Ga7P4As3 [R3], In substituting for Ga (site 1 of 3), 1 in 14 by DFT-PBEsol => lattice parameter a 10.40 Å, c 9.630 Å, average nearest-neighbor distance at the 4-coordinate dopant site 2.548 Å, atomic volume change ΔΩ/Ω0 1.661 %
rock-salt holmium bismuthide by DFT-PBEsol => lattice parameter a 6.280 Å, theoretical density 10.03 g/cc, mean nearest-neighbour (NN) spacing 3.140 Å, smallest interatomic separation 3.140 Å; vs experiment: a = 6.229 Å (rock salt)
trigonal copper zirconium phosphide (Cu2ZrP2) [P-3m1, trigonal] by DFT-PBEsol => lattice parameter a 3.771 Å, c 6.081 Å, theoretical density 6.213 g/cc, mean nearest-neighbour (NN) spacing 2.349 Å, smallest interatomic separation 2.270 Å
NaBi [P4/mmm], Ge substituting for Bi, 6.25% Ge by DFT-PBE => lattice parameter a 3.447 Å, c 4.876 Å, average nearest-neighbor distance at the 12-coordinate dopant site 3.415 Å, atomic volume change ΔΩ/Ω0 -0.488 %
C15 SrPt2, Ta substitutional on Sr, 1 out of 8 by DFT-r2SCAN => lattice parameter a 7.803 Å, average nearest-neighbor distance at the 16-coordinate dopant site 3.258 Å, atomic volume change ΔΩ/Ω0 -0.925 %
orthorhombic lithium niobium oxide (LiNb2O5) [Pmmn, orthorhombic] by DFT-PBEsol => lattice parameter a 4.051 Å, b-axis length 12.12 Å, c 3.954 Å, theoretical density 4.668 g/cc, mean nearest-neighbour (NN) spacing 1.913 Å, smallest interatomic separation 1.802 Å
SnSb2Te4, 2D sheet by DFT-PBE => lattice parameter a 4.359 Å, vertical height h between the lowest and highest atoms 11.12 Å
monoclinic ordered Si2.5Ge0.5C2 [Cm, monoclinic] by DFT-r2SCAN => lattice parameter a 5.570 Å, b-axis length 16.43 Å, c 3.162 Å
ScSnSbTe4 [F222] by DFT-PBEsol => lattice parameter a 8.539 Å, b-axis length 8.558 Å, c 11.99 Å, theoretical density 6.032 g/cc, mean nearest-neighbour (NN) spacing 2.942 Å, average distance between Sn and its 6 nearest neighbours 3.067 Å
tetragonal Mg-Lu-In-Ga compound MgLuIn3Ga3 [P-4m2, tetragonal] by DFT-PBEsol => lattice parameter a 4.412 Å, c 8.500 Å
orthorhombic ordered Mg0.25Zn0.75O [Amm2, orthorhombic] by DFT-PBEsol => lattice parameter a 3.264 Å, b-axis length 7.797 Å, c 7.791 Å
indium monotelluride, film, in (110) orientation,, ca. 11 Å thick by DFT-PBE => lattice parameter a 4.429 Å, b-axis length 6.264 Å, mean nearest-neighbour (NN) spacing 3.079 Å, vertical height h between the lowest and highest atoms 8.983 Å
monoclinic Hf2GeSiO8 [C2, monoclinic] by DFT-r2SCAN => lattice parameter a 6.759 Å, b-axis length 10.45 Å, c 4.780 Å
orthorhombic Hf4CN3 [Cmmm, orthorhombic] by DFT-r2SCAN => lattice parameter a 6.434 Å, b-axis length 9.085 Å, c 3.210 Å
rhombohedral CuNiSeTe [R3m, rhombohedral] by DFT-PBEsol => lattice parameter a 3.650 Å, c 17.76 Å, theoretical density 7.992 g/cc, mean nearest-neighbour (NN) spacing 2.511 Å, smallest interatomic separation 2.462 Å
orthorhombic HfTiGe2Si2 [F222, orthorhombic] by DFT-PBEsol => lattice parameter a 4.997 Å, b-axis length 8.537 Å, c 8.799 Å, theoretical density 7.570 g/cc, mean nearest-neighbour (NN) spacing 2.617 Å, average distance between Hf and its 10 nearest neighbours 2.777 Å
rhombohedral ordered Al0.5Ga0.5N [R-3m, rhombohedral] by DFT-r2SCAN => lattice parameter a 2.920 Å, c 14.31 Å
tetragonal Pt-Cu-Al compound Pt2CuAl [P4/mmm, tetragonal], Pb substitutional on Pt, 1 out of 16 by DFT (LDA) => lattice parameter a 3.917 Å, c 3.575 Å, average nearest-neighbor distance at the 12-coordinate dopant site 2.780 Å, atomic volume change ΔΩ/Ω0 2.518 %
Li2SbNbO6 [Amm2] by DFT-PBEsol => lattice parameter a 5.653 Å, b-axis length 6.657 Å, c 7.554 Å, theoretical density 3.792 g/cc, mean nearest-neighbour (NN) spacing 1.901 Å, smallest interatomic separation 1.776 Å
BiSbS3 [P-1] by PBE+D3(BJ) => lattice parameter a 3.943 Å, b-axis length 6.903 Å, c 9.394 Å
hexagonal strontium aluminum silicide (SrAlSi) [P-6m2, hexagonal], Ga substitutional on Al, 1 out of 8 by DFT-r2SCAN => lattice parameter a 4.242 Å, c 4.774 Å, average nearest-neighbor distance at the 3-coordinate dopant site 2.442 Å, atomic volume change ΔΩ/Ω0 -0.492 %
monoclinic tungsten molybdenum chromium nitride (W2MoCrN4) [Cm, monoclinic] by DFT-PBEsol => lattice parameter a 7.399 Å, b-axis length 2.828 Å, c 7.388 Å
orthorhombic strontium copper antimonide (SrCu2Sb2) [Cmme, orthorhombic], Pb substitutional on Sb (5-fold site), 1 out of 12 by DFT-r2SCAN => lattice parameter a 6.461 Å, b-axis length 6.505 Å, c 10.72 Å, average nearest-neighbor distance at the 5-coordinate dopant site 2.731 Å, atomic volume change ΔΩ/Ω0 0.455 %
AlIn2GaP4 [Pm], Si substituting for P (site 2 of 4), 25% Si by DFT-r2SCAN => lattice parameter a 6.742 Å, b-axis length 3.976 Å, c 7.016 Å, average nearest-neighbor distance at the 4-coordinate dopant site 2.527 Å, atomic volume change ΔΩ/Ω0 2.555 %
As [Cmce] by r²SCAN+D3(BJ) => lattice parameter a 3.650 Å, b-axis length 11.08 Å, c 4.614 Å, theoretical density 5.333 g/cc, mean nearest-neighbour (NN) spacing 2.472 Å, mean interlayer d-spacing 5.542 Å; vs experiment: a = 3.63, b = 10.96, c = 4.45 Å (diffraction, on the paper's own axes), density 5.577 g/cm³ (arsenolamprite (orthorhombic, black phosphorus type), calculated from X-ray cell, natural mineral)
monoclinic Si2CGe [Cm, monoclinic] by DFT-PBEsol => lattice parameter a 11.59 Å, b-axis length 3.417 Å, c 10.04 Å
diamond cubic silicon [Fd-3m, cubic], substitutional C, 1 out of 32 by DFT-PBEsol => lattice parameter a 5.364 Å, average nearest-neighbor distance at the 4-coordinate dopant site 1.982 Å, atomic volume change ΔΩ/Ω0 -3.924 %
cubic manganese disulfide [Pa-3, cubic] by DFT-PBEsol => lattice parameter a 5.437 Å, theoretical density 4.920 g/cc, mean nearest-neighbour (NN) spacing 2.255 Å, smallest interatomic separation 2.250 Å; vs experiment: MnS2 (cubic, Pa-3): density 3.463 g/cm³
α-titanium tribromide, Mn substitutional on Ti, with 12.5% manganese by rev-vdW-DF2 => lattice parameter a 6.358 Å, c 18.55 Å, average nearest-neighbor distance at the 6-coordinate dopant site 2.632 Å, atomic volume change ΔΩ/Ω0 0.989 %
triclinic InAl5N3P3 [P1, triclinic] by DFT-PBEsol => lattice parameter a 3.484 Å, b-axis length 6.728 Å, c 8.583 Å, theoretical density 3.428 g/cc, mean nearest-neighbour (NN) spacing 2.076 Å, average distance between In and its 4 nearest neighbours 2.326 Å
orthorhombic Ag-In compound Ag3In4 [Amm2, orthorhombic], Cd substitutional on In (11-fold site), with 6.25% cadmium by DFT-PBEsol => lattice parameter a 3.379 Å, b-axis length 4.688 Å, c 18.49 Å, average nearest-neighbor distance at the 11-coordinate dopant site 3.057 Å, atomic volume change ΔΩ/Ω0 -0.614 %
orthorhombic Ga3Al3P4Sb2 [Pmm2, orthorhombic], Ge substitutional on Al (next to 2 P and 2 Sb), with 16.7% germanium by DFT-PBEsol => lattice parameter a 3.996 Å, b-axis length 12.15 Å, c 5.659 Å, average nearest-neighbor distance at the 4-coordinate dopant site 2.547 Å, atomic volume change ΔΩ/Ω0 0.296 %